Simulation summary

## monoclinic K₃CsSe₂S₄ (Cm, no. 8)
PET-OMAD-S+D3(BJ) (machine-learned potential) results
formation energy: -1.0 eV atom⁻¹

## Ga5AlN3As3 (Pm)
SCAN results
remark: doubtful: it includes the strain energy of another functional's geometry
formation energy: -0.3 eV atom⁻¹

## PbBr2 (R-3m)
rev-vdW-DF2 results
formation energy: -1.1 eV atom⁻¹
expt.: PbBr2 (Pnma): formation enthalpy -278.7 kJ/mol (standard enthalpy quoted from a thermochemical table)

## monoclinic Sc₅InN₆ (scandium indium nitride) (C2/m, no. 12)
DFT-PBEsol results
formation energy: -1.7 eV atom⁻¹

## LiAgNb2Te6 (C2/m)
r²SCAN+SOC results
remark: doubtful: it includes the strain energy of another functional's geometry
formation energy: -0.5 eV atom⁻¹

## Hg5Se2Te3 (R3m)
DFT-PBE results
formation energy: -0.2 eV atom⁻¹

## hexagonal boron nitride (P6̄m2, no. 187)
DFT-r2SCAN results
remark: doubtful: it includes the strain energy of another functional's geometry
formation energy: -1.4 eV atom⁻¹
expt.: BN (hexagonal, P63/mmc): formation enthalpy -60.7 kcal/mol (298 K, combustion calorimetry)

## YAl2N3 (Pmmm)
PET-OMat-S (machine-learned potential) results
formation energy: -1.1 eV atom⁻¹

## orthorhombic ordered Ge₀.₂₅Sn₀.₇₅O₂ (Pmmm, no. 47)
DFT (LDA) results
formation energy: -1.8 eV atom⁻¹

## BaSrZrTiO6 (F-43m)
WC results
formation energy: -3.3 eV atom⁻¹

## hexagonal germania
WC results
remark: doubtful: it includes the strain energy of another functional's geometry
formation energy: -1.6 eV atom⁻¹
expt.: formation enthalpy -550 kJ/mol (298 K, thermochemical tables)

## rock-salt scandium nitride (Fm3̄m, no. 225)
DFT-PBE results
formation energy: -1.9 eV atom⁻¹
expt.: formation enthalpy -284.5 kJ/mol (single crystal, 298 K)